BaFe2PAs (I4mm), -1.5% biaxial strain in the (110) plane by PET-MAD-S 1.6 (machine-learned potential) → average volume per atom 18.3 A^3/atom
HfO6Pb2Zr (P4/mmm, tetragonal), under 12 GPa pressure by AM05 → theoretical minimum direct energy gap 2.406 eV
Ga2B3As5 (R3m) by PET-MAD-S 1.6 (machine-learned potential) → average volume per atom 17.1 A^3/atom
O6Pb2SnTi (Fm-3m, cubic) by DFT-PBE → E_f -1.78 eV/atom
InN5Sc4 (C2/m, monoclinic), -1.6% equibiaxial strain in (001) by PET-MAD-S 1.6 (machine-learned potential) → average volume per atom 11.3 A^3/atom
YTaO4 (P-4m2), at 8 GPa by PBE0@PBE → theoretical minimum direct energy gap 5.456 eV; vs measured: YTaO4 (C2/c) at ambient pressure: band gap = 5.0 eV (transmittance)
C2CrTi (P4/mmm, tetragonal) by DFT-PBEsol (remark: doubtful) → density 5.731 g/cm^3, average nearest-neighbor distance 2.069 Å, cell parameter a 2.945 Å, c 4.137 Å, avg. NN distance at the Cr site (6 neighbors) 2.078 Å
Al2AsP (P-4m2, tetragonal) by PET-OMAD-S (machine-learned potential) → average volume per atom 21.6 A^3/atom
C2GaMgSc (P-4m2, tetragonal) by DFT-PBEsol → average volume per atom 14.4 A^3/atom
ZrN (zirconium nitride) (F-43m, cubic) by PET-OMat-S (machine-learned potential) → E_f -1.48 eV/atom; vs measured: ZrN (fcc metal lattice, Fm-3m): formation enthalpy = -365.3 kJ/mol (298 K)
As2CaCd2 (P-3m1, trigonal), -1.5% equibiaxial strain in (0001) by PBEsol+D3(BJ) → lowest Γ-point phonon frequency excluding acoustic modes (imaginary reported as negative) 71.14 1/cm
In2Pt (Fm-3m, cubic), under 3 GPa pressure by SevenNet-0 (machine-learned potential) → average volume per atom 22.0 A^3/atom; vs measured: In2Pt (Fm-3m) at ambient pressure: volume = 21.48 Å³/atom (diffraction)
PtSe3TeZr, atomically thin sheet, in-plane strain: -2%, biaxial by DFT-PBEsol → DOS near E_F (about ±0.2 eV) 0.296 states/eV per atom, E_strain 7.690 meV/atom, mean in-plane 2D stress (positive = tensile) -1.524 N/m
Ge2Pd3Si2Zr (Pm, monoclinic) by MACE-MPA-0 (machine-learned potential) → average volume per atom 16.7 A^3/atom
Pd2Se2Te4Ti (P3m1, trigonal) by PBE+D3(BJ) → cell parameter a 3.848 Å, c 16.14 Å, density 7.453 g/cm^3, average nearest-neighbor distance 2.652 Å
bcc tantalum by DFT-PBEsol → DOS near E_F (about ±0.2 eV) 1.310 states/eV per atom, avg. Fermi velocity v_F 6.090 10⁵ m/s
Zn2Ga2Te5 (P-3m1) by DFT (LDA) → DOS near E_F (about ±0.2 eV) 0.416 states/eV per atom
BaCaO6Ti2 (I4mm, tetragonal) by rigid-ion Morse (force field) (remark: doubtful: it relaxed to a cell whose proportions differ from the given one's by over 8%; without LO-TO splitting) → maximum zone-center phonon frequency (no LO-TO splitting) 848 1/cm
SSn2Te (Pm, monoclinic) by DFT-PBE → directional harmonic mean hole mass ⟨1/m_h*⟩⁻¹ 0.292 m_0
Ga3AlN4 (Cm), +1.2% uniaxial strain along [001] by GFN1-xTB (tight binding) → E_strain 0.824 meV/atom, uniaxial stress (+ tensile, − compressive) 1.728 GPa
zinc-blende germanium carbide by DFT (r2SCAN) → cell parameter a 4.571 Å, density 5.886 g/cm^3, average nearest-neighbor distance 1.979 Å
TiSiO4 (titanium orthosilicate) (Ima2, orthorhombic), under 3 GPa pressure by DFT (r2SCAN) → cell parameter a 5.505 Å, lattice constant b 9.644 Å, c 7.621 Å, density 2.297 g/cm^3, average nearest-neighbor distance 1.673 Å, avg. NN distance at the Ti site (4 neighbors) 1.793 Å
WS3 (tungsten trisulfide) (Imma, orthorhombic), +2% equibiaxial strain in (010) by PET-OMat-S (machine-learned potential) → average volume per atom 20.8 A^3/atom
HfO9Sr3Ti2 (P4/mmm, tetragonal), +2.25% equibiaxial strain in (001) by DFT-PBE → average volume per atom 13.4 A^3/atom
HfTi3O8 (Pmmm), -0.8% uniaxial strain along [010] by DFT-PBEsol → E_strain 0.987 meV/atom, uniaxial stress (+ tensile, − compressive) -3.203 GPa
InO3Sc (R3c, rhombohedral) by DFT-PBEsol (remark: without LO-TO splitting) → maximum zone-center phonon frequency (no LO-TO splitting) 624 1/cm
In5AlP6 (Cm), +3% uniaxial strain along [001] by RPBE → theoretical band-gap energy 0.94 eV
CoSb2Se4, sheet by DFT-PBE (remark: doubtful) → DOS spin polarization near E_F 69.14 %
AlO6Y3 (Cm, monoclinic), +2.4% equibiaxial strain in (001), other strain components zero by DFT-PBEsol → E_strain 8.988 meV/atom, average of the two in-plane principal stresses (tension taken as positive) 4.066 GPa
M-type LuTaO4 (C2/c), -0.5% biaxial strain in the (010) plane by CHGNet 0.3.0 (machine-learned potential) → average volume per atom 11.9 A^3/atom; vs measured: unstrained LuTaO4 (P2/c): volume = 11.92 Å³/atom (diffraction)
AuGa2Sc (Fm-3m, cubic) by MACE-MPA-0 (machine-learned potential) → E_f -0.39 eV/atom
GdYBi2 (R-3m) by PBEsol+U (remark: doubtful) → DOS near E_F (about ±0.2 eV) 0.161 states/eV per atom, DOS spin polarization near E_F 8.43 %